At the DFT (PBE) level, the Li₂TaSbO₆(112̄0) surface (space group R3̄, #148) (film 10.4 angstroms in thickness) shows an ionization energy of 7.1 eV.
At the DFT (r2SCAN) level, the (100) surface of matlockite-type SrFBr (space group P4/nmm) (6.3 Å film) shows an ionization energy of 5.7 eV.
According to DFT (r2SCAN), the ordered GaAs₀.₄Sb₀.₆(100) surface (space group Imm2, #44) (film 4.2 angstroms in thickness) has an ionization energy of 5.2 eV.
At the DFT (PBEsol) level, the Si₉C(100) surface (space group Imm2, #44) (film 3.7 angstroms in thickness) shows an ionization energy of 5.2 eV.
At the DFT (PBE) level, the NbVO₅(100) surface (space group Pmn2₁, #31) (film 7.4 angstroms in thickness) shows an ionization energy of 7.0 eV.
At the DFT (r2SCAN) level, the Y₂CH₂(112̄0) surface (space group P3̄m1, #164) (film 3.6 angstroms in thickness) shows an ionization energy of 2.6 eV.
At the r²SCAN+rVV10 level, the SnGeSeTe(112̄0) surface (space group R3m, #160) (film 8.3 angstroms in thickness) shows an ionization energy of 4.8 eV.
In the lab, GeSe (orthorhombic (GeS-type, Pnma)) shows an ionisation energy of 5.47 eV (photoemission). According to DFT (LDA), an atomically thin sheet of orthorhombic germanium selenide (thickness 1 layer) has an ionization energy of 4.4 eV.